Simulation summary

Crystal, Space group, Case, Functional, Volume per atom [Å^3/atom], experiment
potassium telluride (K2Te), "Cmcm, orthorhombic", -, PBEsol, 37.9, K2Te (Fm-3m): volume 45.15 Å³/atom (diffraction)
Ba2Zn2AsSbF2, "P4mm, tetragonal", -0.5% uniaxial strain along [100], PBEsol, 21.9, -
cubic lanthanum ferrite, "Pm-3m, cubic", -, MS-PBEl, 11.7, "LaFeO3 (Pnma): volume 12.10 Å³/atom (50 K, diffraction)"
LaCuGe3, "I4mm, tetragonal", -, LDA, 18.6, -
HgCd3STe3, "R3m, rhombohedral", -, PET-OMat-S (machine-learned potential), 33.8, -
BeZnSn2As4, "I-42m, tetragonal", -, ωB97X, 23.8, -
Ta2Se3, "P21/m, monoclinic", -, r2SCAN, 20.3, -
BeHg2Zn2Te5, "R3m, rhombohedral", -, r2SCAN, 30.1, -
Hf3GeO8, Pmmm, -, r2SCAN, 11.8, -
Zr2Bi, "I4/mmm, tetragonal", -, r2SCAN, 23.9, -
MgScIrPb, "F-43m, cubic", -, r2SCAN, 18.5, -
zinc silicon nitride (ZnSiN2), "R-3m, rhombohedral", -0.5% uniaxial strain along [11-20], r2SCAN, 8.5, -
Mg2Zn3S3Te2, "R3m, rhombohedral", -1% uniaxial strain along [1-100], HSE06, 24.5, -
rock-salt thallium iodide, -, -, optB88-vdW, 43.8, TlI (Pm-3m): volume 36.99 Å³/atom (diffraction)
Hf2ZrSnSe8, "P3m1, trigonal", -, r2SCAN+D3(BJ), 25.6, -
lanthanum fluoride selenide (LaSeF), "P-6m2, hexagonal", -, r2SCAN, 21.4, -
In5As4Sb, "R3m, rhombohedral", at 2 GPa, vdW-DF-C09, 29.1, -
LiAuH2, "R-3m, rhombohedral", +3% uniaxial strain along [0001], WC, 10.5, -
In4AlGaP2As4, "Cm, monoclinic", -, r2SCAN, 25.6, -
HfNbRuN3, "P312, trigonal", -, r2SCAN, 10.9, -
W2SnP, "P4mm, tetragonal", -, r2SCAN+rVV10, 16.4, -
MgInBr2Cl, P4/mmm, -, r2SCAN, 27.8, -
zinc-blende beryllium selenide, -, at 5 GPa, PBEsol, 15.9, -
YGaAlAs3, "C2221, orthorhombic", -, HSE06, 26.4, -